First-principles data

We ran PET-OMAD-S (machine-learned potential) on rock-salt LaP in Fm-3m (-3% biaxial strain in the (001) plane) and found that its strain energy per atom is 30.69 meV/atom and its average in-plane normal stress (+ tensile, − compressive) is -6.685 GPa.

When ZrTa2 in I4/mmm (-1.5% uniaxial strain along [001]) is calculated with PET-MAD-S 1.6 (machine-learned potential), the lowest zone-center optical phonon frequency (negative if imaginary) is 121.1 cm^-1.

We ran DFT (LDA) on rock-salt hafnium nitride (remark: without LO-TO splitting) and found that its top zone-centre optical mode is 524 cm^-1.

When HfTaSiGe in Pmm2 is calculated with PET-OMAD-S (machine-learned potential) (remark: doubtful: it relaxed to a cell whose proportions differ from the given one's by over 8%), the formation enthalpy is -0.37 eV/atom.

When rock-salt silver bromide in Fm-3m (pressurized to 6 GPa) is calculated with DFT-PBE, the volume is 22.3 A^3/atom. In the lab, AgBr (Fm-3m) at ambient pressure shows a volume of 24.04 Å³/atom (diffraction).

When BaInBi in P6_3/mmc is calculated with MACE-MPA-0 (machine-learned potential), the lowest zone-center optical phonon frequency (negative if imaginary) is -32.21 cm^-1.

We ran HSE06@PBE on ordered In0.25Ga0.75S in P3m1 (uniaxially strained by +3% along [1-100]) and found that its calculated band gap Eg is 1.73 eV.

When KFe2As2 in I4/mmm (-0.5% uniaxial strain along [100]) is calculated with DFT (r2SCAN), the net spin moment is 0.47 Bohr magnetons per atom.

When antiperovskite Ca3SnO in Pm-3m is calculated with MACE-MPA-0 (machine-learned potential), the Hill shear modulus is 44.41 GPa, the E_Hill is 107.2 GPa, the elastic constant C11 is 105.8 GPa, the elastic constant C12 is 38.35 GPa and the elastic constant C44 is 53.42 GPa.

We ran DFT-PBEsol on cooperite (platinum(II) sulfide) (-2% isotropic strain within the (001) plane) and found that its lattice parameter a is 3.405 Å, its c is 6.174 Å, its calculated density is 10.54 g/cm³, its mean nearest-neighbour (NN) spacing is 2.298 Å, its shortest center-to-vertex distance in the Pt coordination polyhedron is 2.298 Å and its d_max from Pt to its first coordination shell is 2.298 Å. In the lab, unstrained PtS (P42/mmc) shows a density of 10.04 g/cm³ (300 K). In the lab, unstrained PtS (cooperite, P42/mmc) shows a = 3.47, c = 6.1 Å.

We ran DFT-PBE on orthorhombic lanthanum indate in Pnma (uniaxially strained by +1.5% along [010]) and found that its lattice parameter a is 5.982 Å, its unit-cell edge length b is 8.471 Å, its c is 5.745 Å, its calculated density is 6.883 g/cm³, its mean nearest-neighbour (NN) spacing is 2.234 Å and its shortest center-to-vertex distance in the O coordination polyhedron is 2.182 Å. In the lab, LaInO3 (Pnma) shows a = 5.932, b = 8.214, c = 5.718 Å (powder XRD, on the paper's own axes).

When hexagonal GeSb4Te7 in P-3m1 (-1.6% biaxial strain in the (0001) plane) is calculated with HSE06@PBE (remark: doubtful: the step to a band edge, which was taken from another method's bands, may not hold here), the calculated direct band gap is 0.384 eV.

When 15R-zinc sulfide in R3m (R3m configuration 2 prior to optimization) is calculated with DFT (r2SCAN), the energy per atom referenced to form 1 in space group R3m is -0.47 meV/atom.

We ran DFT-PBE on SrAl2Si2 in P-3m1 (+3% isotropic strain within the (0001) plane) and found that its relative change in the (0001) interplanar spacing is -1.705 %.

When SiH in P-3m1 is calculated with rev-vdW-DF2, the calculated direct band gap is 2.116 eV.

When orthorhombic lanthanum chromite is calculated with AM05 (remark: not the ground state), the maximum local spin moment is 2.639 μB. Experiment gives it an ordered moment of 2.8 μB (powder, for Cr, neutron diffraction).

When AlB2P2N in P3m1 is calculated with MACE-MPA-0 (machine-learned potential) (remark: doubtful: it relaxed to a cell whose proportions differ from the given one's by over 8%), the Hill shear modulus is 45.67 GPa, the E_Hill is 124.6 GPa, the elastic constant C11 is 201.6 GPa, the elastic constant C12 is 96.83 GPa, the elastic constant C13 is 143.4 GPa and the elastic constant C33 is 230.3 GPa.

When H4FePtO4 in P2/m is calculated with rVV10, the average Pt-site bond length (6 nearest neighbors) is 2.319 Å.

We ran DFT-PBE on MoIr in P-3m1 and found that its formation enthalpy is 0.10 eV/atom.

When Cs2CdPbH6 in Fm-3m is calculated with PBEsol+D3, the volume is 16.4 A^3/atom.

When W3Ag2 in Fmmm (+2.4% equibiaxial strain in (100), other strain components zero) is calculated with DFT-PBEsol, the mean nearest-neighbour (NN) spacing is 2.737 Å, the shortest center-to-vertex distance in the Ag coordination polyhedron is 2.771 Å and the d_max from Ag to its first coordination shell is 3.339 Å.

When HfTiV2O8 in Cmm2 (-1% isotropic strain within the (010) plane) is calculated with DFT (r2SCAN), the maximum local spin moment is 1.032 μB, the strain energy per atom is 5.809 meV/atom and the average in-plane normal stress (+ tensile, − compressive) is -7.221 GPa.

We ran SevenNet-l3i5 (machine-learned potential) on Nb2S5 in I4/mmm and found that its bulk modulus is 53 GPa.

We ran DFT-PBEsol on rutile iron(II) fluoride in P4_2/mnm (applied [110]–[001] shear of +3.38%) (remark: doubtful: it includes the strain energy of another functional's geometry) and found that its strain energy per atom is 1.124 meV/atom.

When SnSi2C3 in P3m1 is calculated with DFT (r2SCAN), the calculated band gap Eg is 0.00 eV.

When ordered Cd0.25Zn0.75S in P3m1 (applied [0001]–[11-20] shear of +6.75%) is calculated with MACE-MPA-0 (machine-learned potential), the strain energy per atom is 6.429 meV/atom and the shearing stress (τ) is 1.405 GPa.

We ran optB88-vdW on WMoS4 in P-3m1 (on the lattice of WMoSe4) and found that its calculated band gap Eg is 0.29 eV. In the lab, unstrained WMoS4 (alloy, P63/mmc) shows a band gap of 1.4 eV (photoluminescence at ambient conditions).

We ran DFT-PBE on ZnSiO3 (zinc metasilicate) in R32 (+3.6% strain along the [0001] axis, no transverse cell relaxation) and found that its strain energy per atom is 13.88 meV/atom and its uniaxial stress (+ tensile, − compressive) is 13.69 GPa.

When SnGeSi4 in P3m1 (+1.5% uniaxial strain along [1-100], other dimensions held) is calculated with hybrid DFT (HSE06), the calculated band gap Eg is 0.71 eV.

When Mn4AuZn3 in P4/mmm (+1% strain along the [100] axis, no transverse cell relaxation) is calculated with LDA (VWN), the density of states N(E) averaged over approximately EF ± 0.2 eV is 0.720 states/eV per atom, the degree of spin polarisation around EF is -34.12 % and the maximum local spin moment is 3.513 μB.

We ran vdW-DF on KTaO3 in Pm-3m (remark: doubtful) and found that its orientationally averaged effective hole mass (harmonic average) is 1.556 mₑ.

When SrFe2ZrO6 in Imm2 (+1% isotropic strain within the (001) plane) is calculated with DFT-PBE, the net spin moment is 0.65 Bohr magnetons per atom.